Simulation summary

CsYO2 [P63/mmc]
functional: HSE06
formation energy per atom: -2.70 eV per atom

rhombohedral Os2Pt [R-3m]
functional: r2SCAN
formation energy per atom: 0.01 eV per atom

tetragonal TcRu2Si2 [I4mm]
functional: r2SCAN
formation energy per atom: -0.48 eV per atom

orthorhombic Li3WO3N [Pmn21]
functional: r2SCAN
formation energy per atom: -1.99 eV per atom

monoclinic boron orthophosphate [P2/c]
functional: r2SCAN
formation energy per atom: -2.45 eV per atom

orthorhombic indium monoiodide [Cmcm]
functional: r²SCANh
formation energy per atom: -0.56 eV per atom
measured: formation enthalpy -116.3 kJ/mol (298 K)

trigonal lutetium oxysulphide [P-3m1]
functional: HSE06+D3
formation energy per atom: -3.42 eV per atom

hexagonal Cs2NaBi [P63/mmc]
functional: r²SCAN+rVV10
formation energy per atom: -0.53 eV per atom

rhombohedral ScInO2 [R3m]
functional: r²SCAN+rVV10
formation energy per atom: -2.60 eV per atom

orthorhombic Zr2ZnN [Cmcm]
functional: r2SCAN
formation energy per atom: -1.15 eV per atom

hexagonal CaMgPt2 [P63/mmc]
functional: r2SCAN
formation energy per atom: -0.83 eV per atom

cubic TiAu2Zn [Fm-3m]
functional: PBE
formation energy per atom: -0.36 eV per atom

CoNiSi4 [R-3m]
functional: r2SCAN
formation energy per atom: -0.42 eV per atom

cubic La3Cu3Sb4 [I-43d]
functional: r2SCAN
formation energy per atom: -0.95 eV per atom

monoclinic HfSeS2 [P21/m]
functional: r²SCAN+rVV10
formation energy per atom: -1.28 eV per atom

tetragonal ThAsSe [P4/nmm]
functional: r²SCAN+rVV10
formation energy per atom: -1.66 eV per atom

orthorhombic LuAu3 [Pmmn]
functional: r2SCAN
formation energy per atom: -0.74 eV per atom

orthorhombic chromium selenide bromide [Pmmn]
functional: r²SCAN+rVV10
formation energy per atom: -0.94 eV per atom

Sr2In [P63/mmc]
functional: r2SCAN
formation energy per atom: -0.38 eV per atom

orthorhombic RbSb [P212121]
functional: r²SCAN+rVV10
formation energy per atom: -0.57 eV per atom
measured: formation enthalpy -100 kJ/mol (298.15 K, National Bureau of Standards selected value)

tetragonal Li2SiN2 [I-42d]
functional: r2SCAN
formation energy per atom: -1.07 eV per atom

cubic MnGaH3 [Pm-3m]
functional: r2SCAN
formation energy per atom: 0.25 eV per atom

Au2GaAl3 [P-4m2]
functional: PBEsol
formation energy per atom: -0.39 eV per atom

Ac4PtTl12 [Im-3m]
functional: r2SCAN
formation energy per atom: -0.38 eV per atom

tetragonal SrBe2N2 [I4/mcm]
functional: r²SCAN+rVV10
formation energy per atom: -1.27 eV per atom

tetragonal LiIn2Pb [P4/mmm]
functional: r2SCAN
formation energy per atom: -0.13 eV per atom

monoclinic Zr3Po3Cl14 [P2]
functional: HSE06+D3
formation energy per atom: -1.58 eV per atom

rhombohedral lithium metatantalate [R-3c]
functional: r²SCAN+rVV10
formation energy per atom: -2.96 eV per atom
measured: LiTaO3 (rhombohedral, R3c): formation enthalpy -1416 kJ/mol, or -2.935 eV/atom (powder, 298 K, oxide melt solution calorimetry with thermochemical cycle)

rhombohedral Cu2Au2Sn5 [R3m]
functional: r²SCAN+rVV10
formation energy per atom: -0.05 eV per atom

tetragonal CuBTe2 [I-42d]
functional: r²SCAN+rVV10
formation energy per atom: 0.10 eV per atom

monoclinic Ga2Te2Se [Cc]
functional: r²SCAN+rVV10
formation energy per atom: -0.48 eV per atom

monoclinic Rb3GeOS2 [C2/m]
functional: r²SCAN+rVV10
formation energy per atom: -1.35 eV per atom